Task: estimate the PET-OMat-S (machine-learned potential) result for SrSnS3 (space group R3m).
Answer: volume 24.5 Å³ per atom

Task: estimate the DFT-PBEsol result for Fe2Ga (space group Cmmm).
Answer: volume 11.8 Å³ per atom

Q: What does DFT-PBEsol give for ordered Si0.5Ge0.5 (space group Cm)?
A: The volume is 21.3 Å³ per atom.

Task: estimate the DFT-PBE result for hexagonal diamond (carbon) (-3% (10-10) biaxial strain).
Answer: volume 5.4 Å³ per atom
When unstrained C (P63/mmc) is measured, the volume is 5.66 Å³/atom (diffraction).

Task: estimate the PET-MAD-S 1.6 (machine-learned potential) result for Zn2InAl3O8 (space group R-3m) (at 12 GPa).
Answer: volume 9.6 Å³ per atom

Task: estimate the PBE+D3(BJ) result for NbWS4 (space group Cm) (+1% (100) biaxial strain).
Answer: volume 18.1 Å³ per atom

Q: What does DFT-PBEsol give for Fe15Co (space group Pm-3m)?
A: The volume is 10.9 Å³ per atom.

Q: What does DFT-PBE give for TaNbN2 (space group Amm2) (-0.5% uniaxial strain along [100])?
A: The volume is 10.7 Å³ per atom.

Task: estimate the DFT-PBE result for tetragonal perovskite barium titanate.
Answer: volume 13.5 Å³ per atom
As measured, it has a volume of 12.81 Å³/atom (298 K, diffraction).

Q: What does DFT-PBEsol give for 8H-zinc sulfide (space group P6_3mc) (+1% (10-10) biaxial strain)?
A: The volume is 19.5 Å³ per atom.
As measured, unstrained ZnS (8-layer polytype, P63mc) has a volume of 19.71 Å³/atom (diffraction).

Q: What does SevenNet-0 (machine-learned potential) give for YTaPt2 (space group Amm2)?
A: The volume is 19.3 Å³ per atom.

Task: estimate the MACE-MPA-0 (machine-learned potential) result for LaFe3Si2 (space group P6/mmm).
Answer: volume 15.0 Å³ per atom

Q: What does TPSS give for MoCoAl10 (space group R-3)?
A: The volume is 14.9 Å³ per atom.

Task: estimate the DFT-PBEsol result for B1 barium telluride (under uniaxial strain of +1.2% in the [001] direction).
Answer: volume 42.3 Å³ per atom
Experimentally, unstrained BaTe (Fm-3m) has a volume of 42.62 Å³/atom (diffraction).

Task: estimate the DFT-r2SCAN result for B2 VRu (space group Pm-3m).
Answer: volume 13.5 Å³ per atom
Measurements on it find a volume of 13.50 Å³/atom (diffraction).

Q: What does rigid-ion Morse (force field) give for delafossite copper scandium oxide (space group R-3m)?
A: The volume is 12.7 Å³ per atom.
In the lab, CuScO2 (R-3m) shows a volume of 12.75 Å³/atom (diffraction).

Q: What does rigid-ion Morse (force field) give for ordered Ba0.5Sr0.5ZrO3 (space group Amm2) (+1.5% (010) biaxial strain) (remark: doubtful)?
A: The volume is 14.9 Å³ per atom.

Q: What does PET-OMAD-S (machine-learned potential) give for NbWO5 (space group Amm2)?
A: The volume is 13.5 Å³ per atom.

Q: What does DFT-PBEsol give for Zr4Al3C6 (space group P6_3/mmc)?
A: The volume is 12.1 Å³ per atom.

Q: What does DFT-r2SCAN give for Li3Al2 (space group R-3m)?
A: The volume is 16.1 Å³ per atom.

Q: What does SevenNet-0+D3(BJ) (machine-learned potential) give for ordered Sn0.25Si0.75O2 (space group P-4m2) (at a pressure of 6 GPa)?
A: The volume is 18.8 Å³ per atom.

Q: What does DFT-r2SCAN give for V5B2Si T2 phase (under uniaxial strain of +2% in the [110] direction)?
A: The volume is 11.2 Å³ per atom.
Experimentally, unstrained V5B2Si (I4/mcm) has a volume of 11.38 Å³/atom (diffraction).

Q: What does DFT-PBE give for KNa2SbCl6 (space group P4/m)?
A: The volume is 32.0 Å³ per atom.

Task: estimate the DFT-PBEsol result for Nb3Co3SnGeSi2 (space group Pm).
Answer: volume 15.2 Å³ per atom